DFT results

1T-TaS2 (space group #164), -1% uniaxial deformation along [11-20]
functional: r2SCAN+D3(BJ)
V/N: 19 Å^3/atom
lab value: unstrained TaS2 (Fmm2): volume 35.06 Å³/atom (diffraction)

Cd5Hg2S7 (space group #160)
functional: DFT-r2SCAN
conduction-band effective mass: 0.10 m_0

NiGeS3 (space group #162)
functional: r2SCAN+rVV10
ΔHf: -0.3 eV/atom

Cr5Ir (space group P4/mmm), -3% biaxial strain in the (100) plane, other dimensions held
functional: DFT-PBEsol
net magnetic moment μ: 0.0 Bohr magnetons per atom

Ir7Ni (space group #225), -1.5% uniaxial deformation along [110]
functional: DFT-r2SCAN
net magnetic moment μ: 0.3 Bohr magnetons per atom

Ba4AsTe3 (space group #221)
functional: DFT (LDA)
D(E) averaged from about 0.2 eV below to about 0.2 eV above EF: 0.647 states/eV per atom

C2N2O6S2 (space group #15), at p = 6 GPa
functional: rVV10
V/N: 11 Å^3/atom

Mg2Zn5STe6 (space group Cm), on the lattice of Mg2Cd5STe6
functional: DFT-HSE06
mean nearest-neighbour distance: 2.703 angstrom
mean distance between the zinc site and the 4 closest atoms: 2.754 angstrom

In4Al3P5As2 (space group #160)
functional: DFT-r2SCAN
hole eff. mass (directional harmonic avg.): 0.289 m_0

CuCN (space group #183), +2.4% equibiaxial strain in (11-20), other strain components zero
functional: BLYP
remark: doubtful: it relaxed to a cell whose proportions differ from the given one's by over 8%
conduction-band effective mass: 0.50 m_0

PdCd (space group Pm-3m)
functional: DFT-HSE06
V/N: 17 Å^3/atom
lab value: PdCd (P4/mmm): volume 16.64 Å³/atom (diffraction)

ordered In1.5Al0.5O3 (space group #36)
functional: DFT-r2SCAN
remark: doubtful
hole eff. mass (directional harmonic avg.): 1.798 m_0

Zr2SiGeO8 (space group #51)
functional: DFT-HSE06
theoretical minimum vertical band gap: 3.147 eV

Ag5FI4 (space group I4/mmm)
functional: B3LYP
theoretical bandgap: 1.7 eV

LuAlB2O6 (space group #148), (0001) in-plane biaxial strain of +1.6%
functional: DFT-HSE06
unit-cell parameter a: 4.751 angstrom
c-axis lattice parameter: 14.90 angstrom
ρ_calc: 5.463 g cm⁻³
mean nearest-neighbour distance: 1.526 angstrom
shortest B nearest-neighbour distance: 1.381 angstrom
longest center-to-vertex distance in the B coordination polyhedron: 1.381 angstrom

MgZn5O6 (space group C222), +1.6% biaxial strain in the (010) plane, other dimensions held
functional: DFT-r2SCAN
hole eff. mass (directional harmonic avg.): 0.689 m_0
E_strain: 5.572 meV atom⁻¹
direction-averaged in-plane stress σip (positive for tension): 4.638 GPa

bct Sn (space group I4/mmm)
functional: SevenNet-l3i5 (machine-learned potential)
GH: 2.85 GPa
modulus of elasticity (Hill average): 8.38 GPa
C11: 44.47 GPa
C12: 44.16 GPa
C13: 43.06 GPa
C33: 61.39 GPa
lab value: Sn (I41/amd): Young's modulus 44.3 GPa (tensile); Sn (body-centred tetragonal, I41/amd): shear modulus 19 GPa

SnMgSSe, sheet
functional: vdW-DF-cx
hole eff. mass (directional harmonic avg.): 1.551 m_0

L12 VPd3, +3% uniaxial deformation along [001]
functional: WC
net magnetic moment μ: 0.3 Bohr magnetons per atom

FeCo3Pt (space group P21/m), -1.5% biaxial strain in the (001) plane
functional: DFT-r2SCAN
theoretical bandgap: 0.0 eV

V2Rh3 (space group #139)
functional: MACE-MPA-0 (machine-learned potential)
GH: 87.93 GPa
modulus of elasticity (Hill average): 231.2 GPa
C11: 357.4 GPa
C12: 81.81 GPa
C13: 167.9 GPa
C33: 330.2 GPa

Ba3Lu2Se6 (space group #139)
functional: MACE-MPA-0 (machine-learned potential)
C44: 6.02 GPa
Poisson's ratio from the Hill-averaged bulk and shear moduli: 0.382
aggregate compressional wave velocity VP: 3.148 km/s
transverse wave speed cT in a polycrystalline solid: 1.374 km/s
elastic Debye temperature θD: 143.2 K

Ta6InBi (space group #200)
functional: DFT-PBEsol
ΔHf: 0.1 eV/atom

Ni2Cu (space group Immm)
functional: DFT-HSE06
V/N: 12 Å^3/atom